Experiment gives BN (hexagonal (h-BN), P63/mmc) a smallest direct gap of 6.4 eV (film, 300 K, photocurrent spectroscopy). When w-BN (P63mc) (+1.5% equibiaxial strain in (0001)) is calculated with GGA-PBE, the calculated minimum direct band gap is 8.004 eV.